Simulation summary

## Sr3P14 [P21/c], at 600 K
r2SCAN results
lattice heat conductivity: 0.40 W/(m K)
lattice thermal conductivity without isotope scattering: 0.40 W/(m K)
phonon thermal conductivity for a grain size of 100 nm: 0.39 W/(m K)
lattice thermal diffusivity αL: 0.24 mm²/s
constant-volume volumetric heat capacity ρc_v: 1.67 MJ/(m³ K)
heat-capacity-weighted anharmonic phonon linewidth as a percentage of frequency: 7.7

## B1 O5 Si1 Y1 [P3_1], calculated at 600 K
r2SCAN results
lattice heat conductivity: 2.4 W/(m K)
lattice thermal conductivity without isotope scattering: 2.4 W/(m K)
phonon thermal conductivity for a grain size of 100 nm: 2.2 W/(m K)
lattice thermal diffusivity αL: 0.72 mm²/s
constant-volume volumetric heat capacity ρc_v: 3.35 MJ/(m³ K)
heat-capacity-weighted anharmonic phonon linewidth as a percentage of frequency: 3.6

## As1 Ba2 Ca2 O1 Sb1 [I4mm], calculated at 600 K
r²SCAN+rVV10 results
lattice thermal conductivity along the a axis: 1.9 W/(m K)
lattice contribution to the b-axis thermal conductivity: 1.9 W/(m K)
lattice thermal conductivity κl in the c direction: 0.89 W/(m K)

## silicon monoselenide (SiSe) [Cmc2_1], calculated at 600 K
r²SCAN+rVV10 results
lattice thermal conductivity along the a axis: 7.5 W/(m K)
lattice contribution to the b-axis thermal conductivity: 0.62 W/(m K)
lattice thermal conductivity κl in the c direction: 6.0 W/(m K)

## BiSiTe3 [R-3], at 600 K
r²SCAN+rVV10 results
lattice thermal conductivity along the a axis: 1.4 W/(m K)
lattice contribution to the b-axis thermal conductivity: 1.4 W/(m K)
lattice thermal conductivity κl in the c direction: 0.40 W/(m K)

## Nd1 P5 [P2_1/m], calculated at 300 K
r2SCAN results
lattice thermal conductivity along the a axis: 4.8 W/(m K)
lattice contribution to the b-axis thermal conductivity: 8.0 W/(m K)
lattice thermal conductivity κl in the c direction: 7.0 W/(m K)

## TaNi3 [Pmmn], at 300 K
r2SCAN results
remark: metallic, and in good metals electrons carry most of the heat; the lattice part leaves out scattering by electrons, so may be too high
lattice heat conductivity: 9.4 W/(m K)
lattice thermal conductivity without isotope scattering: 9.8 W/(m K)
phonon thermal conductivity for a grain size of 100 nm: 6.8 W/(m K)
lattice thermal diffusivity αL: 2.9 mm²/s
constant-volume volumetric heat capacity ρc_v: 3.21 MJ/(m³ K)
heat-capacity-weighted anharmonic phonon linewidth as a percentage of frequency: 0.75

## mullite-type Al5O6(BO3), calculated at 600 K
r2SCAN results
lattice heat conductivity: 4.8 W/(m K)
lattice thermal conductivity without isotope scattering: 4.9 W/(m K)
phonon thermal conductivity for a grain size of 100 nm: 3.8 W/(m K)
lattice thermal diffusivity αL: 1.5 mm²/s
constant-volume volumetric heat capacity ρc_v: 3.24 MJ/(m³ K)
heat-capacity-weighted anharmonic phonon linewidth as a percentage of frequency: 2.6

## palladium diselenide (PdSe2) [P2_1/c], calculated at 300 K
r²SCAN+rVV10 results
lattice thermal conductivity along the a axis: 4.2 W/(m K)
lattice contribution to the b-axis thermal conductivity: 12 W/(m K)
lattice thermal conductivity κl in the c direction: 19 W/(m K)
measured: PdSe2 (Pbca): thermal conductivity 9.4 W/(m K) (nanostructure, 9.6 nm, in the basal plane, 295 K, suspended thermal bridge), thermal conductivity 25.35 W/(m K) (nanostructure, 7.2 nm, in the basal plane, 295 K, micro-Raman thermometry)

## β-lanthanum pentaborate, calculated at 600 K
r2SCAN results
lattice heat conductivity: 2.4 W/(m K)
lattice thermal conductivity without isotope scattering: 2.4 W/(m K)
phonon thermal conductivity for a grain size of 100 nm: 2.1 W/(m K)
lattice thermal diffusivity αL: 0.73 mm²/s
constant-volume volumetric heat capacity ρc_v: 3.29 MJ/(m³ K)
heat-capacity-weighted anharmonic phonon linewidth as a percentage of frequency: 2.3

## Al1 As1 Ga2 Te3 [Cm], calculated at 600 K
r²SCAN+rVV10 results
lattice heat conductivity: 2.7 W/(m K)
lattice thermal conductivity without isotope scattering: 2.7 W/(m K)
phonon thermal conductivity for a grain size of 100 nm: 2.0 W/(m K)
lattice thermal diffusivity αL: 1.9 mm²/s
constant-volume volumetric heat capacity ρc_v: 1.44 MJ/(m³ K)
heat-capacity-weighted anharmonic phonon linewidth as a percentage of frequency: 2.0

## Al1 Ba2 S5 Sc1 [Cmc2_1], calculated at 600 K
r²SCAN+rVV10 results
lattice thermal conductivity along the a axis: 2.3 W/(m K)
lattice contribution to the b-axis thermal conductivity: 0.80 W/(m K)
lattice thermal conductivity κl in the c direction: 1.0 W/(m K)

## beta-Ca3Al2N4, calculated at 600 K
r2SCAN results
lattice thermal conductivity along the a axis: 2.9 W/(m K)
lattice contribution to the b-axis thermal conductivity: 3.2 W/(m K)
lattice thermal conductivity κl in the c direction: 3.2 W/(m K)

## Fe1 La1 O6 Te1 [P-31c], calculated at 300 K
r²SCAN+U results
lattice heat conductivity: 6.0 W/(m K)
lattice thermal conductivity without isotope scattering: 6.0 W/(m K)
phonon thermal conductivity for a grain size of 100 nm: 4.4 W/(m K)
lattice thermal diffusivity αL: 2.6 mm²/s
constant-volume volumetric heat capacity ρc_v: 2.31 MJ/(m³ K)
heat-capacity-weighted anharmonic phonon linewidth as a percentage of frequency: 1.5

## thorium oxide telluride (ThOTe) [P4/nmm], calculated at 300 K
r²SCAN+rVV10 results
lattice heat conductivity: 5.3 W/(m K)
lattice thermal conductivity without isotope scattering: 5.5 W/(m K)
phonon thermal conductivity for a grain size of 100 nm: 4.0 W/(m K)
lattice thermal diffusivity αL: 3.1 mm²/s
constant-volume volumetric heat capacity ρc_v: 1.74 MJ/(m³ K)
heat-capacity-weighted anharmonic phonon linewidth as a percentage of frequency: 1.7

## La1 Mn1 O4 [I4_1/amd], calculated at 600 K
r²SCAN+U results
lattice thermal conductivity along the a axis: 3.5 W/(m K)
lattice contribution to the b-axis thermal conductivity: 3.5 W/(m K)
lattice thermal conductivity κl in the c direction: 5.0 W/(m K)